Simulation summary

[PBE+D3(BJ)] monoclinic Al6As5P (Cm, monoclinic), (010) surface, 6.0 Å thick: calculated energy band gap = 0.4 eV
[LDA] trigonal SnC (P3m1, trigonal), (11-20) surface, 7.2 Å thick: calculated energy band gap = 0.0 eV
[r²SCAN+rVV10] α-TiCl3 (R-3), sheet, 1 layer: calculated energy band gap = 0.3 eV
[r2SCAN] tetragonal NiRuAl2 (P4/mmm, tetragonal): calculated energy band gap = 0.0 eV
[PBE] cubic RuGe (Pm-3m, cubic), (110) surface, 12.9 Å thick: calculated energy band gap = 0.0 eV; vs experiment: bulk RuGe (B20 cubic, P213): band gap = 0.15 eV (ceramic, electrical resistivity)
[BLYP+D3] monoclinic CsSbO2 (C2/c, monoclinic), (001) surface, 7.1 Å thick: calculated energy band gap = 2.1 eV
[LDA] beta-Nb2N, (11-20) surface, 10.5 Å thick: calculated energy band gap = 0.0 eV; vs experiment: bulk Nb2N (phase not stated): band gap = 0 eV (a metal, no gap)
[vdW-DF-cx] rhombohedral TiNiSi4 (R-3m, rhombohedral), (11-20) surface, 3.6 Å thick: calculated energy band gap = 0.0 eV
[LDA] Cu, (0001) surface slab, thickness: approx. 14 Å: calculated energy band gap = 0.0 eV
[revPBE] MoWS4, sheet: calculated energy band gap = 1.7 eV
[LDA] trigonal MnFeTe2 (P-3m1, trigonal), (10-10) surface, 7.0 Å thick: calculated energy band gap = 0.0 eV
[LDA] 3R-WS2 (R3m), sheet, 2 layers: calculated energy band gap = 1.3 eV; vs experiment: WS2 (3-layer polytype, R3m): optical gap = 1.7 eV (nanostructure, 2 layers, photoluminescence)
[HSE06@PBE] trigonal In3P2As (P3m1, trigonal), (11-20) surface, 4.3 Å thick: calculated energy band gap = 2.3 eV
[r²SCAN+D3(BJ)-ATM] MoSeTe (Pnma), sheet, 3 layers: calculated energy band gap = 1.1 eV
[revPBE] LaScBiAlO6 (R3): calculated energy band gap = 2.5 eV
[PBE+D3(BJ)] monoclinic YNbSe4 (P2/m, monoclinic), two-dimensional (2D) nanosheet, thickness of 2 layers: calculated energy band gap = 0.0 eV
[HSEsol] scacchite (MnCl2) (R-3m, rhombohedral), two-dimensional (2D) nanosheet, thickness of 2 layers (remark: not the ground state): calculated energy band gap = 4.4 eV
[revPBE] monoclinic Fe4NiPd3B8 (Cm, monoclinic): calculated energy band gap = 0.0 eV
[PBE+D3(BJ)] monoclinic TaMoSe4 (Cm, monoclinic), two-dimensional (2D) nanosheet, thickness of 2 layers: calculated energy band gap = 0.0 eV
[PBEsol] NbS2 (P42/mnm), (100) surface, 15.0 Å film: calculated energy band gap = 0.0 eV; vs experiment: bulk NbS2 (2H, P63/mmc): band gap = 0 eV (a metal, no gap)
[PBEsol] orthorhombic ordered In0.5Ga0.5P (Pmn21, orthorhombic), (100) surface, 8.0 Å thick: calculated energy band gap = 1.7 eV; vs experiment: In0.5Ga0.5P (phase not stated): band gap = 1.83 eV (p-type)
[PBEsol] trigonal Cd2Zn2S3Te (P3m1, trigonal), (11-20) surface, 10.1 Å thick: calculated energy band gap = 1.2 eV
[HSE06@PBE] ZrSiO4 (I41/amd): calculated energy band gap = 7.1 eV; vs experiment: band gap = 6.5 eV (body-centred tetragonal, approximate)
[PBE0@PBE] trigonal Ge2Bi2Se5 (P-3m1, trigonal), two-dimensional (2D) nanosheet, 1-layer slab: calculated energy band gap = 1.6 eV